DFT results

MGGAC gives BaSiS3 (C2/m, No. 12) (at the lattice parameters of BaSiSe3) a theoretical bandgap energy of 3.81 eV.
DFT (PBEsol) predicts that InAu2Al (P4/mmm) (remark: without LO-TO splitting) has a highest phonon wavenumber at q = 0 (without LO–TO splitting) of 182 1/cm.
r2SCAN+rVV10 gives TaNi2 (Cmmm) an average volume per atom of 12.7 Å³/atom. As measured, TaNi2 (I4/mmm) has a volume of 13.11 Å³/atom (diffraction).
DFT (PBEsol) gives ScHfPtZn (P4mm, No. 99) an average volume per atom of 17.5 Å³/atom.
DFT (PBEsol) predicts that Na3In3SeS5 (P31m, No. 157) (1 GPa) (remark: without LO-TO splitting) has a highest phonon wavenumber at q = 0 (without LO–TO splitting) of 280 1/cm.
PBEsol+D3(BJ) gives BaSr2Tl3Sn3H3 (R3, No. 146) an enthalpy of formation of -0.38 eV/atom.
DFT (PBEsol) gives Sc6InYN8 (R3m, No. 160) a Hill-averaged shear modulus GH of 141.2 GPa, a Hill-averaged Young's modulus of 343.4 GPa, an elastic stiffness constant C11 of 403.2 GPa, an elastic stiffness constant C12 of 106.2 GPa and an elastic stiffness constant C13 of 98.73 GPa.
HISS+SOC predicts that Ba2MnH7 (Cm, No. 8) (at the lattice parameters of Ba2ReH7) has a theoretical min. direct gap of 3.654 eV.
HSE06 hybrid DFT gives CoNi2Cu (P4/mmm, No. 123) (at the lattice parameters of CoPt2Cu) a density of states within about 0.2 eV of the Fermi energy of 0.325 states/eV per atom, a spin polarization near EF of -17.50 % and a largest atomic spin magnetic moment of 2.083 μB.
r2SCAN meta-GGA gives niobium phosphide (I41md, No. 109) a theoretical bandgap energy of 0.00 eV. As measured, it has a band gap of 0 eV (non-centrosymmetric tetragonal, metallic, no gap).
vdW-DF gives Co2Ir2Sb4TeSe3 (P1, No. 1) (remark: doubtful: it includes the strain energy of another functional's geometry) an enthalpy of formation of -0.07 eV/atom.
DFT (PBEsol) gives Au2Cu (I4/mmm, No. 139) an average volume per atom of 15.1 Å³/atom.
PET-OMAD-S (machine-learned potential) gives SrLaAu2P2 (P-3m1, No. 164) a lowest Γ-point phonon frequency excluding acoustic modes (imaginary reported as negative) of 62.82 1/cm.
HSE12s predicts that BaNi3Li2 (P6/mmm, No. 191) has a theoretical bandgap energy of 0.00 eV.
MS1 predicts that HfPdCuIn (F-43m, No. 216) has an enthalpy of formation of -0.52 eV/atom.
r2SCAN meta-GGA predicts that Ba2Ru (P63mc, No. 186) (remark: doubtful: two programs disagree under PBEsol) has a length of lattice vector c of 11.29 angstrom.
WC gives titanium arsenide (P-6m2, No. 187) (-3% isotropic strain within the (0001) plane) a density of states within about 0.2 eV of the Fermi energy of 0.790 states/eV per atom, a Fermi velocity averaged over the Fermi surface of 2.588 10⁵ m/s, a spin polarization near EF of -22.13 % and a largest atomic spin magnetic moment of 0.455 μB.
BEEF-vdW predicts that Ga3Al2Bi3Sb2 (C2, No. 5) (+2.4% isotropic strain within the (001) plane) (remark: without LO-TO splitting) has a highest phonon wavenumber at q = 0 (without LO–TO splitting) of 268 1/cm.
HSE06 hybrid DFT gives Hf3GeO8 (C2/m) a theoretical min. direct gap of 4.076 eV.
HSE06 hybrid DFT predicts that MgLaCuP2 (P3m1, No. 156) has a theoretical bandgap energy of 1.06 eV.
PET-MAD-S 1.6+D3(BJ) (machine-learned potential) gives Sc2AlN3 (I4/mmm, No. 139) (4.5 GPa) an average volume per atom of 10.1 Å³/atom.
PET-MAD-S 1.6 (machine-learned potential) gives Mg3Zn2Se2Te3 (R3m, No. 160) (+1% isotropic strain within the (10-10) plane) an energy relative to the unstrained structure of 1.411 meV atom⁻¹ and an average in-plane stress (tensile positive) of 0.767 GPa.
HSE06 hybrid DFT gives TaRu3Si2 (P4/mmm, No. 123) a density of states within about 0.4 eV of the Fermi energy of 0.386 states/eV per atom.
HSE06 hybrid DFT predicts that CsLiMgTe2 (C2/m, No. 12) has a theoretical bandgap energy of 3.11 eV.